r2SCAN run on TiMoRu₂ in P4/mmm finished: formation energy = -0.3 eV/atom
r2SCAN run on HfN in P6₃/mmc, +0.5% biaxial strain in the (0001) plane finished: density of states at the Fermi level = 0.256 states/eV per atom
SevenNet-l3i5+D3(BJ) (machine-learned potential) run on Ga₈Te₃Se₃S₂ in Pm finished: formation energy = -0.5 eV/atom
PBE run on ScGaN₂ in R-3m finished: formation energy = -0.9 eV/atom
PBE run on VNiSi in Pnma finished: lattice constant a = 5.985 Å, lattice constant b = 3.534 Å, lattice constant c = 6.929 Å [lab value: a = 5.956 Å (powder, Guinier X-ray diffraction, on the paper's own axes)]
MACE-MPA-0 (machine-learned potential) run on RbLiTe₂ in P6₃/mmc finished: volume = 39 Å³/atom
LDA run on Si₃V₂CN₄ in R-3m finished: density of states within about 0.2 eV of the Fermi level = 0.407 states/eV per atom
LDA run on BN, isolated sheet, -2.4% uniaxial strain along a shortest lattice vector (remark: without LO-TO splitting) finished: highest zone-center phonon = 1458 cm-1
LDA run on CrSe₂ in P-3m1, +1.5% biaxial strain in the (0001) plane finished: density of states within about 0.2 eV of the Fermi level = 0.628 states/eV per atom, mean Fermi velocity = 3.435 10⁵ m/s, spin polarisation near the Fermi level = 73.04 %, largest spin moment on one atom = 2.335 μB, energy relative to the unstrained cell = 3.449 meV/atom, mean in-plane stress, positive in tension = 2.031 GPa
vdW-DF run on CdZn₃S₃Se in P3m1, +3% biaxial strain in the (0001) plane finished: volume = 25 Å³/atom
PBEsol run on GeSi₂N₄ in Cc, -1% biaxial strain in the (001) plane finished: longest distance from Ge to its first shell of neighbours = 1.847 Å, strain normal to the (001) plane = 0.642 %
HSE06 run on MgAl2SnO6 in P-3m1, -3% biaxial strain in the (0001) plane, other dimensions held finished: calculated smallest direct gap = 1.570 eV
PBE run on SiGe₃ in P-4m2, +3.6% biaxial strain in the (001) plane finished: lowest optical phonon at the zone centre (negative if imaginary) = 86.35 cm⁻¹
PBEsol+D3(BJ) run on KLi₂AuO₂ in I4mm finished: calculated smallest direct gap = 3.148 eV
PBEsol run on HfSi₅C₆ in P3m1 finished: calculated band gap = 1.0 eV
PBE run on LiCuPbN₂ in P-4m2 finished: lowest optical phonon at the zone centre (negative if imaginary) = 38.98 cm⁻¹